Simulation summary

When Al4SiO8 (C2/m) (at 1.5 GPa) is calculated with CHGNet 0.3.0 (machine-learned potential), the volume per atom is 9.7 Å^3/atom.
When trigonal Te (P3221) (-1.5% biaxial strain in the (0001) plane) is calculated with vdW-DF2 (remark: doubtful: it relaxed to a cell whose proportions differ from the given one's by over 8%), the volume per atom is 40.3 Å^3/atom. Experiment gives unstrained Te (P3121) a volume of 34.00 Å³/atom (diffraction).
We ran DFT-PBEsol on MgZnO2 (I4_1/amd, No. 141) and found that its volume per atom is 9.5 Å^3/atom.
We ran DFT-PBEsol on Pd3In2PCl (R3m, No. 160) (P = 2.5 GPa) and found that its volume per atom is 18.1 Å^3/atom.
When SnPb2SiGe4 (Amm2, No. 38) ((010) in-plane biaxial strain of +0.75%) is calculated with DFT (LDA), the volume per atom is 26.7 Å^3/atom.
We ran rev-vdW-DF2 on rock-salt ZrC (Fm-3m, No. 225) and found that its volume per atom is 13.1 Å^3/atom. Measurements on it find a volume of 12.98 Å³/atom (298 K, diffraction).
We ran PET-MAD-S 1.6 (machine-learned potential) on Pb2SnTiO6 (I4/m) and found that its volume per atom is 12.8 Å^3/atom.
We ran DFT-PBEsol on L1₂-ordered Pt3Ag and found that its volume per atom is 15.3 Å^3/atom. When it is measured, the volume is 14.83 Å³/atom (diffraction).
When hexagonal BaTiO3 (P63/mmc) (-2% uniaxial strain along [0001]) is calculated with rigid-ion Morse (force field), the volume per atom is 13.2 Å^3/atom. Measurements on unstrained BaTiO3 (P63/mmc) find a volume of 13.21 Å³/atom (296 K, diffraction).
We ran DFT-r2SCAN on low quartz (SiO2) and found that its volume per atom is 12.6 Å^3/atom. In the lab, it shows a volume of 12.56 Å³/atom (diffraction).
We ran DFT-r2SCAN on TiNbRu4IrAl3 (Amm2, No. 38) ((100) in-plane biaxial strain of -1.5%) and found that its volume per atom is 13.9 Å^3/atom.
When Pb2ScTaS6 (C2/m, No. 12) is calculated with PET-OMAD-S (machine-learned potential), the volume per atom is 22.2 Å^3/atom.